Calculated properties

We ran HSE06 on cubic Cs2ThUSe6 in No. 225 and found that its calculated least direct gap is 1.31 eV. We ran HSE06 on BaCaGa4O8 in Imm2 and found that its calculated least direct gap is 4.93 eV. When KCuHfSe$_{3}$ in P2$_{1}$/m, #11 is calculated with r²SCAN, the calculated least direct gap is 0.60 eV. When it is measured, the band gap is 1.3 eV (powder, diffuse reflectance). When Nb$_{2}$Rh$_{2}$GaSb in I$\bar{4}$2d, #122 is calculated with HSE06, the calculated least direct gap is 0.90 eV. When BN in P-6m2 is calculated with r2SCAN+rVV10, the calculated least direct gap is 5.05 eV. Experimentally, BN (hexagonal layered, P63/mmc) has a smallest direct gap of 6.36 eV (film, 300 K, photocurrent excitation spectroscopy). When Cr3MoS6 in R-3 is calculated with r²SCAN, the calculated least direct gap is 1.19 eV. We ran HSE06 on Cs2NaAcI6 in P21/c and found that its calculated least direct gap is 4.95 eV. We ran r²SCAN on PrAcN$_{2}$ in Cmmm, #65 (remark: 4f levels left out) and found that its calculated least direct gap is 0.61 eV. We ran HSE06 on CsMg2Zn2P3 in Pmmm and found that its calculated least direct gap is 1.80 eV. When barium tetrafluoroberyllate in I4$_{1}$/a, #88 is calculated with r2SCAN0, the calculated least direct gap is 11.24 eV, the density is 4.45 g/cm³ and the energy above competing phases is 37 meV/atom. When CaNi4Mn3O8 in R-3m is calculated with r²SCAN, the calculated least direct gap is 1.78 eV. We ran r2SCAN+U on KTl$_{2}$MoF$_{6}$ in Fm$\bar{3}$m, #225 and found that its calculated least direct gap is 2.39 eV.